Simulation summary

| Crystal | Symmetry | System | Theory | Remark | Average volume per atom [Å^3/atom] | measured |
|---|---|---|---|---|---|---|
| delta-TaNi3 | - | uniaxial [100] strain of -1% | SevenNet-l3i5 (machine-learned potential) | - | 12.3 | unstrained TaNi3 (Pmmn): volume 12.22 Å³/atom (diffraction) |
| Co5Ni3Mn2 | Amm2, No. 38 | - | PBEsol | - | 10.2 | - |
| In4Ga3P5Bi2 | R3m, No. 160 | - | PET-MAD-S 1.6 (machine-learned potential) | - | 21.8 | - |
| Mn2Pd3Ni | C2/m, No. 12 | - | MACE-MPA-0 (machine-learned potential) | - | 14.6 | - |
| Li7Ni3 | C2/m | - | r2SCAN | - | 12.9 | - |
| BiSbSe2Te | P3m1, No. 156 | - | rev-vdW-DF2 | - | 30.6 | - |
| Pt2Al3 | P-3m1, No. 164 | - | CHGNet 0.3.0 (machine-learned potential) | - | 16.3 | - |
| LaRuC2 | P41 | - | PET-OMAD-S (machine-learned potential) | - | 14.8 | - |
| VCu8 | I4/mmm, No. 139 | uniaxial [001] strain of +1.5% | PBEsol | not the ground state | 11.7 | - |
| Zr2Ta2Se7Te | Pm, No. 6 | - | rev-vdW-DF2 | - | 24.0 | - |
| LuPdAl | Pnma, No. 62 | uniaxial [001] strain of +1.5% | HISS | - | 19.1 | - |
| CoPtNi3Al5 | I4mm | -3% biaxial strain in the (001) plane | CHGNet 0.3.0 (machine-learned potential) | - | 12.4 | - |